First-principles data

Cd$_{2}$Al$_{4}$Se$_{5}$S$_{3}$ [Cm] by PET-MAD-S 1.6 (machine-learned potential) => volume 21.5 Å^3/atom
Cs$_{2}$BaHfS$_{4}$ [P$\bar{3}$m1] by WC => near-Fermi-level density of states (DOS, window half-width ≈ 0.4 eV) 0.688 states/eV per atom
skutterudite EuRu$_{4}$P$_{12}$, neutral point defect Ru$_{P}$, 34-atom supercell, elemental reference states by PET-OMat-S (machine-learned potential) => formation energy 2.43 eV
antimony telluride, point defect Bi$_{Te}$ (3-fold site) in a sheet, 1/21 substitution by r2SCAN (remark: doubtful) => work function 5.09 eV
yttrium niobate [Imm2], (010) surface, 13.2-Å-thick slab by PBE => calculated VBM–CBM gap 3.77 eV [measured: bulk YNbO4 (monoclinic fergusonite, C2/c): band gap 4.56 eV (powder, 300 K, diffuse reflectance)]
SiGe [R-3m] by PW91 => calculated maximum gap around the Fermi energy 0.389 eV, calculated occupied-unoccupied gap 0.389 eV [measured: Si0.5Ge0.5 (alloy, amorphous): optical gap 1.45 eV (film, hydrogenated a-Si,Ge:H, about 50 at.% Ge, glow discharge, Tauc plot)]
body-centered tetragonal indium, (101) surface, 16.6-Å-thick slab by MS2 (remark: doubtful: it includes the strain energy of another functional's geometry) => specific surface energy 0.47 J m-2 [measured: In (I4/mmm): mean surface energy 0.674 J/m² (high temperature, near melting point)]
NaLiH$_{8}$N$_{6}$C$_{6}$O$_{8}$ [P1] by MACE-MPA-0 (machine-learned potential) (remark: doubtful: it includes the strain energy of another functional's geometry) => formation energy referenced to the P$\bar{1}$ phases of NaH$_{4}$N$_{3}$C$_{3}$O$_{4}$ and LiH$_{4}$N$_{3}$C$_{3}$O$_{4}$ 3.783 meV/atom
FePdNi [Imm2] by WC => near-Fermi-level density of states (DOS, window half-width ≈ 0.2 eV) 0.720 states/eV per atom, mean Fermi velocity ⟨v$_{F}$⟩ 3.770 10⁵ m/s, spin polarisation of the electronic states near the Fermi level -55.48 %, maximum site-projected spin moment 2.863 μ_B
In2AlGaO6 [Pm] by MACE-MPA-0 (machine-learned potential) => VRH shear modulus G 74.65 GPa, Hill-averaged Young's modulus 195.0 GPa, maximum zone-centre vibrational frequency of the computational cell 615.2 cm⁻¹, formation energy referenced to the R3m phases of InAlO$_{3}$ and InGaO$_{3}$ -0.267 meV/atom, ν$_{H}$ 0.306, longitudinal sound velocity v$_{l}$ (polycrystalline) 6.647 km s⁻¹
iron [Fm$\bar{3}$m], (001) surface, 13.6-Å-thick slab by PBE (remark: doubtful) => work function 4.54 eV [measured: Fe (bcc, Im-3m): work function 4.68 eV (single crystal, (001) face)]
FeSi-type ruthenium monosilicide [P2$_{1}$3], (001) surface, 16.6-Å-thick slab by r²SCAN+D3(BJ)-ATM => specific surface energy 2.55 J m-2
ThRhSi$_{3}$ [I4mm], neutral point defect Vac$_{Si}$ (5-fold site), 25-atom supercell, elemental reference states by r²SCAN+SOC (remark: doubtful: it includes the strain energy of another functional's geometry) => formation energy 1.65 eV
TlInBi$_{2}$F$_{8}$ [Cm] by mBJ (remark: doubtful) => directional harmonic mean hole mass ⟨1/m$_{h}$*⟩⁻¹ 3.175 m₀
ZrTiSi$_{2}$ [Pmc2$_{1}$], (010) surface, 10.4-Å-thick slab by PBE => work function 3.76 eV
niobium phosphide [P$\bar{6}$m2], point defect Cr$_{Nb}$, biaxial ε$_{∥}$ = +1.5% on (0001), 12.5% Cr by PBEsol => near-Fermi-level density of states (DOS, window half-width ≈ 0.4 eV) 0.369 states/eV per atom